Simulation summary

r2SCAN meta-GGA predicts that β-germanium(II) telluride has a lattice constant a of 5.976 Å. Experiment gives GeTe (Fm-3m) a = 6 Å (cubic rock-salt).
PBE+D3 predicts that K3SmAs2S8 (C2/c, No. 15) has a formation energy of -0.96 eV/atom.
r2SCAN+rVV10 predicts that trigonal trimagnesium dibismuthide has a bulk modulus of 42 GPa. Measurements on it find a bulk modulus of 37 GPa (trigonal CaAl2Si2-type, 300 K, equation of state fit to powder XRD).
r2SCAN+D3 gives CrB-type NbB (Cmcm) a formation energy of -0.87 eV/atom.
AM05 predicts that cadmium tetraphosphide (P21/c, No. 14) has a lattice constant a of 5.244 Å, a lattice constant b of 5.124 Å, a lattice constant c of 7.612 Å and a cell angle β of 99.32 degrees. In the lab, it shows a = 5.27, b = 5.19, c = 7.66 Å (X-ray diffraction, on the paper's own axes).
LAK predicts that In2BP3O12 (P63/m, No. 176) has a volume of 12.7 Å³/atom. In the lab, it shows a volume of 12.42 Å³/atom (293 K, diffraction).
PBE+D3 predicts that diamond-cubic germanium has a bulk modulus of 63 GPa. Experiment gives it a bulk modulus of 77.2 GPa (isothermal).
vdW-DF3-opt2 gives benitoite-type BaTiSi3O9 a bulk modulus of 116 GPa. Experiment gives BaTiSi3O9 (P-6c2) a bulk modulus of 117.9 GPa (benitoite, low-pressure hexagonal, single crystal, single-crystal X-ray diffraction compression).